1. hexagonal PbAl₅Ba₅ (space group P-6m2): GGA-PBE lattice constant a 6.095 Å, lattice constant c 11.22 Å [measured: a = 6.069, c = 11.12 Å (diffraction)]
2. triclinic ZnHg₂Te₃ (space group P1): r²SCAN lattice constant a 4.528 Å, lattice constant b 7.870 Å, lattice constant c 11.99 Å
3. δ′-NbN (space group P6₃/mmc), P_N, 12.5% P: GGA-PBE lattice constant a 3.049 Å, lattice constant c 5.669 Å, mean distance from the doped site to its 6 nearest neighbours 2.357 Å, change in volume per atom 6.442 %
4. LiGaSe2 (space group I-42d), Zn substituting for Li, 1 in 8: r²SCAN lattice constant a 5.869 Å, lattice constant c 10.95 Å, mean distance from the doped site to its 4 nearest neighbours 2.478 Å, change in volume per atom 1.039 %
5. trigonal SnGe₂SeTe₂ (space group P3m1), S_Se, 1 in 4: rev-vdW-DF2 lattice constant a 4.205 Å, lattice constant c 10.71 Å, mean distance from the doped site to its 6 nearest neighbours 2.849 Å, change in volume per atom -0.826 %
6. orthorhombic GaIn₃P₄ (space group Amm2), under +2.25% of biaxial strain in the (001) plane: GGA-PBEsol lattice constant a 4.170 Å, lattice constant b 8.345 Å, lattice constant c 11.26 Å
7. Y2Si3N4O3 (space group P-421m): GGA-PBE lattice constant a 7.641 Å, lattice constant c 4.941 Å [measured: a = 7.599, c = 4.911 Å (time-of-flight neutron powder diffraction)]
8. orthorhombic NbTaO₅ (space group Pmc2₁): r²SCAN lattice constant a 3.788 Å, lattice constant b 7.344 Å, lattice constant c 6.221 Å, density 6.790 g/cm³, mean distance from Nb to its 6 nearest neighbours 1.993 Å
9. monoclinic SnGeSiN₄ (space group Cc): GGA-PBEsol lattice constant a 6.890 Å, lattice constant b 9.930 Å, lattice constant c 5.954 Å, density 5.492 g/cm³, mean distance to the nearest neighbour 1.800 Å, β of the conventional cell 125.1 °
10. AgAl5 (space group C2/m), In substituting for Al (next to 2 Ag and 10 Al), 1 in 30: r²SCAN lattice constant a 14.79 Å, lattice constant b 2.911 Å, lattice constant c 4.819 Å, mean distance from the doped site to its 12 nearest neighbours 2.917 Å, change in volume per atom 1.537 %
11. trigonal AlNbHfC (space group P-3m1), B_C (next to 6 Hf), 1 in 8: r²SCAN lattice constant a 3.198 Å, lattice constant c 14.15 Å, mean distance from the doped site to its 6 nearest neighbours 2.273 Å, change in volume per atom 1.000 %
12. orthorhombic GeSi₁₁ (space group Pmm2), As_Si (site 2 of 7), 1 in 22: r²SCAN lattice constant a 3.863 Å, lattice constant b 11.65 Å, lattice constant c 5.418 Å, mean distance from the doped site to its 4 nearest neighbours 2.434 Å, change in volume per atom 0.071 %